First-principles data

Cd3 Se2 Te1 (Fdd2, No. 43); r²SCAN+rVV10; average Bader charge of Cd 0.74 e; average Bader charge of Te -0.61 e; average Bader charge of Se -0.81 e
Ga1 Hf4 Rh1 (I422, No. 97); r²SCAN; electron occupation of the 5d subshell per hafnium atom 3.0; occupied Hf 5d band center relative to the Fermi level -1.67 eV; electron occupation of the 4d subshell per rhodium atom 8.3; occupied Rh 4d band center relative to the Fermi level -3.24 eV; electron occupation of the 4s subshell per gallium atom 1.1; occupied Ga 4s band center relative to the Fermi level -7.16 eV
Cd1 Cs1 Dy1 Se3 (Cmcm, No. 63); r²SCAN+rVV10; mean Bader atomic volume of cesium 37.9 Å3; mean Bader atomic volume of dysprosium 16.6 Å3; mean Bader atomic volume of cadmium 19.8 Å3; mean Bader atomic volume of selenium 37.1 Å3
Bi1 La4 S2 Se1 (P2/m, No. 10); r²SCAN+rVV10; atomic volume 29 Å3/atom
K1 Na2 Ni1 O2 (I4/mmm, No. 139); HSE06; computed bandgap 3.0 eV
Ge2 Na4 Se6 Sr1 (C2, No. 5); r²SCAN+rVV10; average Bader charge of Na 0.86 e; average Bader charge of Sr 1.52 e; average Bader charge of Ge 0.81 e; average Bader charge of Se -1.10 e
C2 Sc1 Ta1 (R-3m, No. 166); r²SCAN; lightness (L*) 72; a* value 0.00; CIELAB b* (+ yellow, − blue) 3; metric chroma C*ab 3
Co2Ti3P6TeO24 (R3); r²SCAN+U; μ_0M_s 0.10 T
As4 Ni1 Pd2 (C2/m, No. 12); r²SCAN; interband contribution to ε2 at 3 eV 17; interband contribution to ε2 at 5 eV 7.0
Sr2PdAuSb2 (P-6m2); r²SCAN+rVV10; computed SOC-corrected band gap 0.00 eV
Ga2 Ge1 Ni1 O6 (C2/c, No. 15); r²SCAN+U; E_f -1.9 eV/atom
Al1 Br6 K1 Mg1 (P-31c, No. 163); r²SCAN+rVV10; in-plane (ab) hole effective mass 3.4 m_0; effective mass of holes in the c direction 5.9 m_0
Co3 Mg1 Sb3 Ta2 (Cc, No. 9); r²SCAN; hole effective mass mh* at 4° from [001] 1.3 m_0; m* of holes at 4° from the normal to (100) 11 m_0; effective hole mass parallel to b 15 m_0
Cs3PrAc2Se6 (C2/m); r²SCAN+rVV10; principal EFG component Vzz at the Ac site 11.5 ×10²¹ V/m²; electric field gradient asymmetry η at the actinium nucleus 0.02
Ag2 Cu1 F8 La1 (P-1, No. 2); r²SCAN; silver site moment -0.30 Bohr magnetons; copper site moment 0.70 Bohr magnetons
C2 Cr3 (R-3c, No. 167); r²SCAN; compression modulus 195 GPa; vs lab value: C2 Cr3 (Pnma): bulk modulus 319 GPa (polycrystal, ultrasonic interferometry)
Ba7 Bi1 Te5 (Cmcm, No. 63); HSE06; computed bandgap 0.0 eV
RbKAsH (Cm); r²SCAN+rVV10; mean Bader atomic volume of rubidium 33.0 Å3; mean Bader atomic volume of potassium 26.2 Å3; mean Bader atomic volume of arsenic 53.6 Å3; mean Bader atomic volume of hydrogen 12.1 Å3
Ca8 Cu3 In4 N5 (Immm, No. 71); r²SCAN; interband contribution to ε2 at 0.5 eV 1.6; interband contribution to ε2 at 0.75 eV 2.1; interband contribution to ε2 at 1 eV 2.6; interband contribution to ε2 at 1.25 eV 9.7; interband contribution to ε2 at 1.5 eV 15; interband contribution to ε2 at 2 eV 14
Ir1 La2 Pt1 Zn1 (P4/nmm, No. 129); r²SCAN; wavelength at the reflectance minimum 420 nm; minimum reflectance of the dip 49 %
Cd1 F4 Pd1 (I4/mcm, No. 140); r²SCAN; in-plane (ab) hole effective mass 21 m_0; effective mass of holes in the c direction 6.0 m_0
Br6 Rb1 U1 (R-3, No. 148); r²SCAN+rVV10 shifted to the HSE06 gap; threshold energy for direct absorption of 1 per micrometer 3.33 eV; computed absorption threshold measured from the band-gap energy 0.47 eV; threshold energy for direct absorption of 10 per micrometer 3.43 eV; direct contribution to the absorption coefficient at 589 nm 0.00 per μm; limiting efficiency of a 0.5-micrometre-thick solar cell based on the direct absorption spectrum 2.2 %
In1 Y3 (Pm-3m, No. 221); r²SCAN; ε1 at 633 nm -8.6; imaginary permittivity ε″ at 633 nm 13
ScNbSb (Pnma); r²SCAN; electron occupation of the 3d subshell per scandium atom 1.9; occupied Sc 3d band center relative to the Fermi level -1.64 eV; electron occupation of the 4d subshell per niobium atom 4.5; occupied Nb 4d band center relative to the Fermi level -1.78 eV; electron occupation of the 5s subshell per antimony atom 1.4; occupied Sb 5s band center relative to the Fermi level -10.23 eV
Se3 Si1 Sn1 (P21/c, No. 14); HSE06; computed bandgap 2.2 eV
Rb2(O2)Br (C2/m); r²SCAN+rVV10; density of states effective mass for electrons 35 m_0; effective density of states in the conduction band at 300 K 5.2e+21 per cm³; energy offset of the next same-spin conduction band 2.42 eV; mh 8.5 m_0; density-of-states mass md* for holes 8.6 m_0; effective density of states in the valence band at 300 K 6.3e+20 per cm³
Cr2 Rh1 Ru1 (Pmmn, No. 59); r²SCAN+SOC; MAE/V 0.48 MJ/m³; magnetocrystalline anisotropy (MCA) 0.081 meV per magnetic atom
Ni5GeAs (P4/mmm); r²SCAN (remark: metallic, and in good metals electrons carry most of the heat); Pugh's ductility index (B/G) 2.98; longitudinal wave velocity 5.63 km/s; S-wave velocity VS 2.71 km/s; average sound velocity 3.05 km/s; Debye characteristic temperature 397 K; minimum lattice thermal conductivity 1.2 W m⁻¹ K⁻¹
In7 Rh4 Y3 (C2/m, No. 12); r²SCAN; electron occupation of the 5p subshell per indium atom 2.1; occupied In 5p band center relative to the Fermi level -3.11 eV
Ga2 Ni4 Sc3 (C2/m, No. 12); r²SCAN; Fermi-level DOS projected onto Sc 3d orbitals (per eV per Sc atom) 0.62; Fermi-level DOS projected onto Ni 3d orbitals (per eV per Ni atom) 0.43; Fermi-level DOS projected onto Ga 4s orbitals (per eV per Ga atom) 0.027; Fermi-level DOS projected onto Ga 4p orbitals (per eV per Ga atom) 0.43
Cd3 Cl2 O6 Se2 (C2/m, No. 12); r²SCAN; dNN(Se–O) 1.69 Å; dNN(Cd–O) 2.24 Å; dNN(Cd–Cl) 2.62 Å
CrMnIr2 (P4/mmm), 193Ir Mössbauer spectrum; r²SCAN; chemical isomer shift of Ir relative to iridium metal 1.01 mm/s